r2SCAN meta-GGA gives Au6Ba2PbTl5 (space group Pm, #6) a density of 11.97 g cm⁻³, an average nearest-neighbour interatomic distance of 2.977 angstrom, a unit-cell parameter a of 8.236 angstrom, a unit-cell edge length b of 4.754 angstrom, a unit-cell edge length c of 9.517 angstrom and a β (conventional cell) of 90.38 deg.
EAM (force field) predicts that Al2Au6Cu (space group C2/m, #12) (+2.4% biaxial strain in the (001) plane) has an E_strain of 5.310 meV/atom and an average of the two in-plane principal stresses (tension taken as positive) of 2.256 GPa.
SOGGA11 predicts that stannite CZGeS (space group I-42m, #121) has an atomic volume of 19 Å^3/atom.
r2SCAN meta-GGA gives B2 HfNi (space group Pm-3m, #221) a density of states within about 0.2 eV of the Fermi energy of 0.821 states/eV per atom, a Fermi-surface average of vF of 5.035 10⁵ m/s, a G_VRH of 42.40 GPa, an E_VRH of 117.0 GPa, a C11 of 215.0 GPa and a C12 of 136.0 GPa.
r2SCAN meta-GGA gives As4HgIn4Te (space group R3m, #160) a unit-cell parameter a of 4.366 angstrom, a unit-cell edge length c of 54.15 angstrom, a density of 6.058 g cm⁻³ and an average nearest-neighbour interatomic distance of 2.656 angstrom.
GGA-PBEsol gives Al2N5Sc2Y (space group R3m, #160) (-3% biaxial strain in the (0001) plane, other dimensions held) an E_strain of 34.40 meV/atom and an average of the two in-plane principal stresses (tension taken as positive) of -18.08 GPa.
SevenNet-l3i5 (machine-learned potential) gives O6Ru2V (space group Cmmm, #65) (remark: doubtful: it relaxed to a cell whose proportions differ from the given one's by over 8%) a K0 of 175 GPa.
HSE06 hybrid DFT predicts that GeO8Pb5 (space group P-1, #2) (on the lattice of SnPb5O8) has a calculated bandgap of 3.2 eV.
GGA-PBEsol gives Mn3V5 (space group P4/mmm, #123) an atomic volume of 12 Å^3/atom.
HSE06 hybrid DFT predicts that B6Co2HfTi (space group C2/m, #12) (at 5 GPa) has a density of states within about 0.4 eV of the Fermi energy of 0.128 states/eV per atom.
r²SCAN+D3(BJ) gives tellurium (space group C2/c, #15) a hole effective mass (harmonic mean over directions) of 0.696 m₀. In the lab, Te (P3121) shows a hole mass of 0.19 m_e.
HSE06+D3(BJ) predicts that C6H5N3OSe (space group P21, #4) (at 6 GPa) has a me* of 3.04 m₀.
GGA-PBEsol gives Br6PdSr (space group R-3, #148) (remark: without LO-TO splitting) a highest phonon wavenumber at q = 0 (without LO–TO splitting) of 248 cm^-1.
rVV10 gives C7H6As2 (space group P21, #4) (on the lattice of C7H6P2) (remark: doubtful) a hole effective mass (harmonic mean over directions) of 1.506 m₀.
GGA-PBEsol predicts that CoY (space group P63/mmc, #194) has an E_form of -0.1 eV per atom.
LAK predicts that AlAsIn2N2 (space group P3m1, #156) has a calculated bandgap of 0.0 eV.
MS2 predicts that Hf6Ga2C (space group P4/mmm) (remark: doubtful: it includes the strain energy of another functional's geometry) has an E_form of -0.4 eV per atom.
GGA-PBEsol gives MgPbSnTe3 (space group C2/m, #12) (C2 order with 57% unlike pairs) an atomic volume of 30 Å^3/atom.
N12 predicts that LaO4Sr (space group C2/m, #12) (C2/m order with 64% unlike pairs) has a density of states within about 0.4 eV of the Fermi energy of 1.026 states/eV per atom.
MS-B86bl predicts that Be4Cd2Se3Te3 (space group P3m1, #156) has an E_form of -0.5 eV per atom.
GGA-PBEsol predicts that Au4MnSe4 (space group I-42m) has a net magnetic moment μ of 0.4 μ_B/atom.
rMS-RPBEl predicts that PdCr2Te4 (space group C2/m) (remark: not the ground state) has a density of states within about 0.2 eV of the Fermi energy of 0.458 states/eV per atom, a spin polarization near the Fermi level of 8.24 % and a maximum atom-resolved spin moment of 3.088 Bohr magnetons.
PET-OMat-S+D3(BJ) (machine-learned potential) gives N (space group P63/mmc) (-2% biaxial strain in the (0001) plane) an atomic volume of 21 Å^3/atom.
DSH predicts that O6SnSr2Zr (space group C2/m, #12) has a calculated minimum vertical band gap of 7.248 eV.
HISS+SOC predicts that Ge2IrNi (space group P21/m, #11) has a calculated bandgap of 0.0 eV.
rVV10 predicts that C16H4Cl4N4 (space group P-1, #2) (+0.5% biaxial strain in the (010) plane) (remark: doubtful) has a hole effective mass (harmonic mean over directions) of 1.249 m₀.
BEEF-vdW predicts that MgLa2FeO6 (space group R-3) (remark: doubtful: it includes the strain energy of another functional's geometry) has an E_form of -2.7 eV per atom.
HSE06 hybrid DFT gives AlIrLiTa (space group F-43m, #216) an E_form of -0.8 eV per atom.
BEEF-vdW predicts that dimanganese boride (space group I4/mcm, #140) has an atomic volume of 9 Å^3/atom. In experiments on it, the volume is 9.29 Å³/atom (diffraction).
GGA-PBEsol gives FGeO3PbRb (space group P-6m2, #187) (remark: doubtful) a me* of 0.86 m₀.
GGA-PBEsol gives AgAlBr3Cl (space group P1, #1) an E_form of -1.0 eV per atom.
SevenNet-l3i5 (machine-learned potential) gives ditantalum pentoxide (space group C2/m, #12) (+1.2% uniaxial strain along [100]) an atomic volume of 19 Å^3/atom. As measured, unstrained Ta2O5 (Pmmm) has a volume of 12.73 Å³/atom (diffraction).